Computed values

Task: estimate the DFT (PBEsol) result for Al2AsP in R3m (ε_biax = +2% in the (0001) plane, all other strains zero) (remark: without LO-TO splitting).
Answer: highest optical phonon frequency at Γ 402 cm-1

Task: estimate the PET-MAD-S 1.6+D3(BJ) (machine-learned potential) result for MoS6W2 in P3m1 ((0001)-plane biaxial strain: -3%) (remark: without LO-TO splitting).
Answer: highest optical phonon frequency at Γ 461 cm-1

Q: What does DFT (PBE) give for Hg2Mg3S6Zn in P3m1 (remark: without LO-TO splitting)?
A: The highest optical phonon frequency at Γ is 384 cm-1.

In experiments on unstrained CuI (F-43m), the highest zone-centre phonon is 133 cm⁻¹ (single crystal, 80 K, Raman).
Q: What does DFT (PBE) give for wurtzite CuI in P63mc (uniaxially strained by +3% along [0001]) (remark: without LO-TO splitting)?
A: The highest optical phonon frequency at Γ is 124 cm-1.

Q: What does PET-OMAD-S (machine-learned potential) give for AlB2-type B2Nb (remark: without LO-TO splitting)?
A: The highest optical phonon frequency at Γ is 764 cm-1.

Task: estimate the DFT (PBEsol) result for GeSiTi2 in P-6m2 (ε_biax = -2.4% in the (0001) plane, all other strains zero) (remark: without LO-TO splitting).
Answer: highest optical phonon frequency at Γ 438 cm-1

Task: estimate the DFT (PBEsol) result for CoPd in P-6m2 (uniaxially strained by -1.5% along [0001]) (remark: without LO-TO splitting).
Answer: highest optical phonon frequency at Γ 279 cm-1

In experiments on GeO2 (rutile-type, P42/mnm), the highest zone-centre phonon is 873 cm⁻¹ (300 K, micro-Raman spectroscopy).
Task: estimate the PET-OMat-S (machine-learned potential) result for GeO2 in Pa-3 (remark: without LO-TO splitting).
Answer: highest optical phonon frequency at Γ 657 cm-1

Measurements on ZrTiO4 (alloy, Pbcn) find a highest zone-centre phonon of 799 cm⁻¹ (Raman spectroscopy).
Task: estimate the PET-OMat-S (machine-learned potential) result for ZrTiO4 in P-4m2 (remark: without LO-TO splitting).
Answer: highest optical phonon frequency at Γ 652 cm-1

Q: What does SevenNet-0 (machine-learned potential) give for BO4Sb in P3121 (remark: without LO-TO splitting)?
A: The highest optical phonon frequency at Γ is 936 cm-1.

Q: What does MACE-MPA-0 (machine-learned potential) give for C4Hf3Ta3 in P3m1 (remark: without LO-TO splitting)?
A: The highest optical phonon frequency at Γ is 598 cm-1.

Q: What does DFT (PBE) give for Al2InN4Sc in P3m1 (at a pressure of 9 GPa) (remark: without LO-TO splitting)?
A: The highest optical phonon frequency at Γ is 782 cm-1.